DFT results

cesium hexachloroplumbate(IV) (Fm-3m, No. 225), biaxial ε∥ = -2.4%, (001) plane; DFT (PBEsol); calculated minimum direct band gap 1.159 eV
Ca2AsCl (R-3m, No. 166); HSE06@PBE; calculated minimum direct band gap 2.147 eV
Ba2InVO6 (Fm-3m, No. 225); PBEsol+U; calculated minimum direct band gap 1.867 eV
Al3P2N (Imm2, No. 44); HSE06@PBE; calculated minimum direct band gap 1.074 eV
ScInN2 (R-3m); GW (G₀W₀@PBE); calculated minimum direct band gap 3.338 eV
wurtzite ZnO (P63mc), at 2 GPa; DFT (PBEsol); calculated minimum direct band gap 0.740 eV [experimental value: ZnO (wurtzite, P63mc) at ambient pressure: band gap 3.35 eV (300 K, direct)]
cesium silver antimony chloride double perovskite; DFT-LDA; calculated minimum direct band gap 2.198 eV
ordered Hg0.5Zn0.5Se (P3m1, No. 156), fixed HgZnS2 cell; WC (remark: doubtful: the gap is so narrow that the bands may be crossed or inverted); calculated minimum direct band gap 0.058 eV
rock salt calcium telluride, biaxial ε∥ = -3%, (111) plane; HSE06 hybrid DFT; calculated minimum direct band gap 3.241 eV
fluorite-type SrCl2 (Fm-3m), +1% biaxial strain in the (110) plane; DFT (PBEsol); calculated minimum direct band gap 5.328 eV [experimental value: unstrained SrCl2 (Fm-3m): band gap 7.5 eV (Cl K and L2)]
In2AlAs2Sb (I-4m2, No. 119); DFT (PBE) (remark: doubtful: the gap is so narrow that the bands may be crossed or inverted); calculated minimum direct band gap 0.019 eV
diamond cubic Si (Fd-3m), at 4.5 GPa; GW (G₀W₀@PBE); calculated minimum direct band gap 3.202 eV [experimental value: Si (diamond, Fd-3m) at ambient pressure: smallest direct gap 3.45 eV (single crystal, onset of direct transitions)]
NaNCO (R3m); SCAN; calculated minimum direct band gap 5.136 eV
ZrSiC2 (P3m1, No. 156), biaxial ε∥ = -3%, (0001) plane; DFT (PBE); calculated minimum direct band gap 0.298 eV
zinc blende boron arsenide; GW (G₀W₀@PBEsol); calculated minimum direct band gap 4.085 eV [experimental value: smallest direct gap 4.12 eV (298 K, ellipsometry)]
O3-sodium cobalt oxide, under an applied pressure of 5 GPa; GLLB-SC; calculated minimum direct band gap 2.647 eV
antifluorite sodium telluride, uniaxially strained by -2% along [001]; DFT-LDA; calculated minimum direct band gap 1.934 eV
ilmenite-type zinc metasilicate; DFT (PBEsol); calculated minimum direct band gap 4.074 eV
cubic antiperovskite Ca3NBi; r2SCAN+rVV10; calculated minimum direct band gap 0.696 eV
ScAlN2 (P3m1), -4.5% biaxial strain in the (0001) plane; GW (G₀W₀@PBEsol); calculated minimum direct band gap 4.169 eV
defect chalcopyrite zinc aluminum selenide, fixed CdAl2Se4 cell; DFT-LDA; calculated minimum direct band gap 1.942 eV [experimental value: unstrained ZnAl2Se4 (I-4): band gap 3.68 eV (single crystal, 10 K, direct, from A exciton series limit, E||c, excitonic reflection spectra)]
rock salt magnesia; DFT (PBEsol); calculated minimum direct band gap 4.650 eV [experimental value: band gap 7.8 eV (magnesia)]
ordered ZnS0.5Te0.5 (P3m1, No. 156); PBE0@PBE; calculated minimum direct band gap 1.837 eV
CsO3Cl (R3m, No. 160); MS2; calculated minimum direct band gap 5.861 eV